Computed values

CdO (Fm-3m), -1.6% biaxial strain in the (001) plane by HSE06 → volume 12.8 A^3/atom [experiment: unstrained CdO (Fm-3m): volume 12.95 Å³/atom (diffraction)]
Cu4 In2 Sc1 Ti1 (P4/mmm) by PBEsol → volume 15.2 A^3/atom
Al2 Ga1 P3 (P3m1), -2.4% isotropic strain within the (0001) plane by PBEsol → volume 19.6 A^3/atom
Ag1 C1 N1 S1 (R3m) by r2SCAN → volume 22.7 A^3/atom [experiment: Ag1 C1 N1 S1 (C2/c): volume 18.00 Å³/atom (293 K, diffraction)]
Au1 Cu1 Ga2 O4 (P-6m2), 8 GPa by r²SCAN+D4 → volume 11.0 A^3/atom
Cd1 K2 Te4 Th1 (P2/m) by PET-MAD-S 1.6+D3(BJ) (machine-learned potential) → volume 35.3 A^3/atom
Al2 S1 Si1 (I-42d), uniaxial strain ε = -1% along [100] by PBEsol → volume 21.5 A^3/atom
B1 Co2 Si1 Y1 (I4mm) by HSE06 → volume 12.7 A^3/atom
Li2 O1 (Fm-3m), uniaxial strain ε = -0.5% along [001] by rigid-ion Morse (force field) → volume 8.2 A^3/atom [experiment: unstrained Li2 O1 (Fm-3m): volume 8.26 Å³/atom (diffraction)]
Pb5SnS5Te (P3m1), -2% biaxial strain in the (11-20) plane by rVV10 → volume 28.6 A^3/atom
Ni1 Rh4 (I4/m), 10 GPa by MACE-MPA-0 (machine-learned potential) → volume 13.2 A^3/atom
L12 Ni3Fe (Pm-3m), uniaxial strain ε = -2% along [110] by PBEsol → volume 10.5 A^3/atom [experiment: unstrained Ni3Fe (Pm-3m): volume 11.14 Å³/atom (diffraction)]
RbNa2SbSeS3 (Cm) by PBEsol → volume 27.8 A^3/atom
Cd1 Mg3 Zn1 (Imm2), 0.5 GPa by PET-OMat-S (machine-learned potential) → volume 21.1 A^3/atom
antifluorite Mg2Si, +1% isotropic strain within the (001) plane by HSE06 → volume 21.5 A^3/atom [experiment: unstrained Mg2Si (Fm-3m): volume 21.22 Å³/atom (diffraction)]
RhB (P63/mmc) by revTPSS → volume 10.0 A^3/atom
Bi1 Cu1 O1 Se1 (P4/nmm), -1.5% isotropic strain within the (001) plane by PBEsol → volume 16.7 A^3/atom
Ba1 O3 Sr2 (Immm) by r²SCAN+rVV10 → volume 18.3 A^3/atom
zinc-blende MgTe, -1% isotropic strain within the (111) plane by PBEsol → volume 33.0 A^3/atom [experiment: unstrained MgTe (P63mc): volume 33.00 Å³/atom (diffraction)]
Be1 Li2 Si1 Te4 (I-4), 4 GPa by HISS → volume 24.7 A^3/atom
Cr1 Si2 (I4/mmm) by LDA → volume 11.3 A^3/atom [experiment: Cr1 Si2 (P6422): volume 12.02 Å³/atom (diffraction)]
Cs1 F6 Li1 Pd1 (P312) by HSE06 → volume 17.9 A^3/atom
Ag1 Ga3 La2 (P3m1), 1.5 GPa by HSE06 → volume 23.5 A^3/atom
Ga2Se3 (Cmc21) by rVV10 → volume 24.5 A^3/atom [experiment: Ga2Se3 (Cc): volume 24.56 Å³/atom (diffraction)]